Computed values

Formula  Symmetry  System  Method  Remark  Calculated band gap [eV]  experiment
LaNi2Al3  P6/mmm  -  MS-PBEl  -  0.0  -
α-GeTe  R3m  +2% uniaxial strain along [11-20]  TPSSh  -  0.7  unstrained GeTe (distorted rock salt, R3m): band gap 0.6 eV
Ba<sub>4</sub>Se<sub>3</sub>Te  I4/mmm  ε_[110] = -0.5%, uniaxial  DFT (r2SCAN)  -  2.2  -
NaBaLaBr<sub>6</sub>  P3  -  DD-RSH-CAM  -  6.4  -
α-Ge<sub>3</sub>N<sub>4</sub>  -  ε_[11-20] = +2.4%, uniaxial  DFT (LDA)  -  2.1  -
Ba3CdN2O  P4/mmm  on the lattice of Ba3CoN2O  PBEsol+SOC  doubtful: the gap is so narrow that the bands may be crossed or inverted  0.1  -
NaYRuH6  F-43m  -2.4% biaxial strain in the (111) plane, other dimensions held  WC  -  2.5  -
AuAsO2  P21/m  -  RS-DDH  -  2.4  -
Cd<sub>5</sub>OSe<sub>4</sub>  I-4m2  -  hybrid DFT (HSE06)  -  1.2  -
YCrF6  Fm-3m  -  hybrid DFT (HSE06)  -  5.8  -
CaLa<sub>2</sub>GeN  P4/mmm  fixed CaLa<sub>2</sub>SnN cell  HISS  -  0.0  -
MoAlOCl<sub>4</sub>  C2/m  -  rVV10  -  0.0  -
Sr2AgAs  R-3m  -  PBEsol+D3(BJ)  -  0.0  -
Ti6AlInN2  Fm-3m  -  hybrid DFT (HSE06)  -  0.0  -
GaAlO3  Cm  -  GW (G0W0@r2SCAN)  -  5.8  GaAlO3 (alloy, R-3c): band gap 6.45 eV (film, XPS energy-loss onset)
AgNO<sub>3</sub>  R3c  -  M11-L  -  2.3  -